First-principles data

RuNiAl2, (110) film, about 10 Å thick, with Si for the outermost Al by PBE => calculated VBM–CBM gap 0.00 eV
PbSe, sheet by WC => calculated VBM–CBM gap 1.26 eV
SnSSe (P2/m, #10), sheet, 2-layer stack by PBE+D3(BJ) => calculated VBM–CBM gap 0.79 eV [experimental value: SnSSe (alloy, P-3m1): band gap = 1.59 eV (nanostructure, diffuse reflectance)]
LaYO₃, (010) film, about 8 Å thick, orientation given in the ordered crystal's axes, with lutetium in place of the outermost lanthanum by r2SCAN => calculated VBM–CBM gap 3.09 eV
ScGaO₃ (Pnma, #62), (001) surface plane, 10.0 Å thick layer by HSEsol => calculated VBM–CBM gap 4.41 eV
RbGeCl₃ (P2₁/m, #11), (100) surface plane, 16.4 Å thick layer by SCAN => calculated VBM–CBM gap 4.09 eV [experimental value: bulk RbGeCl3 (P21/m): optical gap = 3.9 eV (powder, UV-visible absorption edge)]
VNbS₄ (Cmmm, #65), (010) surface plane, 8.3 Å thick layer by vdW-DF-cx => calculated VBM–CBM gap 0.00 eV
Sb₄Se₃Te₃ (Pm, #6), sheet, layer number N = 1 by PBE+D3(BJ) => calculated VBM–CBM gap 0.80 eV [experimental value: bulk Sb2Se1.5Te1.5 (alloy): optical gap = 0.09 eV (optical properties)]
HfSnO₄ (I4₁md, #109), (110) surface plane, 4.8 Å thick layer by HSE06@PBE => calculated VBM–CBM gap 4.04 eV
MoFe₃ (P6₃/mmc, #194), (0001) surface plane, 8.1 Å thick layer by PBEsol => calculated VBM–CBM gap 0.00 eV
PtPdSe₂S₂ (P2₁/c, #14), (010) surface plane, 5.6 Å thick layer by LDA => calculated VBM–CBM gap 0.24 eV
alpha′-Ga₂S₃ (Cc, #9) by GLLB-SC => calculated VBM–CBM gap 3.06 eV [experimental value: band gap = 3.05 eV (monoclinic, single crystal, 300 K, thermoreflectance)]
Ca₈Bi₃SbO₂ (Amm2, #38) by PBE0@PBE => calculated VBM–CBM gap 2.30 eV
TiAuCu2 (P4/mmm), (110) surface, 8.9 Å film by BLYP => calculated VBM–CBM gap 0.00 eV
GaInO3 (R3c) by PBEsol => calculated VBM–CBM gap 1.67 eV [experimental value: GaInO3 (β-Ga2O3 type, C2/m): band gap = 3.3 eV (approximate)]
In3AlN4 (Pm) by HSE06 => calculated VBM–CBM gap 1.45 eV